Computed values

Q: What does MACE-MPA-0+D3(BJ) (machine-learned potential) give for Hf2ZrSSe5 (space group P3m1) (+1.6% biaxial strain in the (0001) plane, other dimensions held)?
A: The elastic strain energy is 4.917 meV atom⁻¹ and the mean in-plane stress σ_∥ (positive = tensile) is 1.988 GPa.

Task: estimate the PW91 result for a 2D slab of indium monosulfide (-1% biaxial strain in its plane).
Answer: electron effective mass m* 0.41 m₀

Task: estimate the BLYP result for Lu2FeGa8 (space group P4/mmm, #123).
Answer: V/N 18.9 A^3/atom

Task: estimate the rVV10 result for FeC2N2S2 (space group P-1) (-1.6% biaxial strain in the (001) plane).
Answer: V/N 15.3 A^3/atom
As measured, unstrained FeC2N2S2 (C2/m) has a volume of 16.92 Å³/atom (10 K, diffraction).

Task: estimate the PBE result for MgSnAs2 (space group R3m, #160) (+1.5% uniaxial strain along [11-20], other dimensions held).
Answer: calculated band-gap energy 0.00 eV

Task: estimate the PBEsol result for Ti3V2N5 (space group R-3m, #166) (+3% uniaxial strain along [0001]) (remark: doubtful).
Answer: elastic strain energy 10.15 meV atom⁻¹

Task: estimate the r²SCAN result for ScSnSe2I (space group I-4m2, #119).
Answer: E_f -1.03 eV per atom

Task: estimate the PET-MAD-S 1.6 (machine-learned potential) result for Al3NPSb (space group P3m1) (remark: without LO-TO splitting).
Answer: highest Γ-point phonon frequency 713 cm-1

Q: What does r²SCAN give for ScInN2 (space group Imma, #74)?
A: The electron effective mass m* is 0.16 m₀.

Task: estimate the PET-MAD-S 1.6 (machine-learned potential) result for RuPdZnPb (space group P4mm, #99) (-0.8% biaxial strain in the (001) plane).
Answer: elastic strain energy 1.294 meV atom⁻¹ and mean in-plane stress σ_∥ (positive = tensile) -1.553 GPa

Task: estimate the SCAN result for Li2PdIn (space group F-43m, #216).
Answer: average DOS within approximately ±0.2 eV of the Fermi level 0.349 states/eV per atom and ⟨v_F⟩ 9.372 10⁵ m/s

Task: estimate the PET-OMAD-S+D3(BJ) (machine-learned potential) result for AsPTe3 (space group C2/m, #12).
Answer: K_0 45 GPa